DFT results

formula  symmetry  case  expt.  functional  remark  VBM depth below vacuum [eV]
(100)-oriented BiSc3S6 surface  #11  terminated by S over Sc and S, from the bulk band edges  -  DFT-r2SCAN  -  5.79
(21-30)-oriented 2H-silver indium oxide surface  -  terminated by AgO2 over 2 In, from the bulk band edges  -  DFT-HSE06  -  5.92
Cs3BiO3  P213  (100) surface, ending in O over Cs, BiO and Cs2O, from the bulk band edges  -  r2SCAN+rVV10  -  4.48
CaAl2Se2S2  Cccm  (001) surface, ending in half a plane of Ca over Se, from the bulk band edges  -  DFT-r2SCAN  -  5.00
(101)-oriented Ba2Cu2CoO2S2 surface  #139  terminated by CoO over S, from the bulk band edges  -  DFT-r2SCAN  -  4.40
(01-1)-oriented C10H18O4Sn2 surface  #2  terminated by H over 2 H (out of 3 H), C, a half-occupied layer of H, Sn, HC, H (out of 3 H), C, H, 2 H and H, from the bulk band edges  -  r2SCAN+rVV10  -  4.61
(001)-oriented Sr3MoN4 surface  #15  terminated by Sr over N, from the bulk band edges  -  DFT-r2SCAN  -  3.14
(100)-oriented Rb3NaTiO4 surface  #14  terminated by Rb over O, from the bulk band edges  -  DFT-HSE06  -  4.14
(100)-oriented magnesium tetraphosphide surface  #14  terminated by a half-occupied layer of Mg over P, from the bulk band edges  -  DFT-HSE06  -  4.32
Sr2SiO4  Fddd  (111) surface, ending in Sr over O, from the bulk band edges  -  DFT-HSE06  -  4.12
(112)-oriented LaY(AsO4)2 surface  #82  terminated by O over 2 O, from the bulk band edges  -  DFT-HSE06  -  8.52
(10-11)-oriented CaCl2·6H2O surface  #150  terminated by H over HO2, from the bulk band edges  -  DFT-HSE06  -  8.07
(01-15)-oriented Hf2Ru3Sb2 surface  #160  terminated by Sb over Ru and Hf, from the bulk band edges  -  DFT-r2SCAN  -  4.08
(100)-oriented alpha-tin monoselenide surface  -  terminated by Sn over Se, from the bulk band edges  ionisation energy 4.92 eV (orthorhombic (GeS-type, Pnma), (100) face, XPS secondary cut-off)  r2SCAN+rVV10  -  4.63
(101)-oriented Zr3Pd4Bi2Sb2 surface  #121  terminated by Bi over Pd, from the bulk band edges  -  DFT-HSE06  -  4.56
(001)-oriented Ho(TeO3)Cl surface  #62  terminated by Cl over O, from the bulk band edges  -  DFT-HSE06  4f levels left out  7.72